vdW-DF2 run on ClI (space group No. 14) finished: unit-cell edge length a = 12.117 Å, b lattice parameter = 4.565 Å, lattice constant c = 12.299 Å, unit-cell angle β = 117.12 deg
BEEF-vdW run on C15 Laves phase CeIr2 finished: unit-cell edge length a = 7.660 Å; vs experiment: a = 7.571 Å (C15 Cu2Mg type)
r2SCAN-L run on CdSb-type SbZn finished: unit-cell edge length a = 6.194 Å, b lattice parameter = 7.684 Å, lattice constant c = 8.074 Å; vs experiment: a = 6.205, b = 7.746, c = 8.103 Å (orthorhombic SbZn, 300 K, powder XRD, on the paper's own axes)
vdW-DF-cx run on Ba3Sr2Ti5O15 (space group C2/m) finished: unit-cell edge length a = 16.737 Å, b lattice parameter = 5.584 Å, lattice constant c = 6.839 Å, unit-cell angle β = 105.80 deg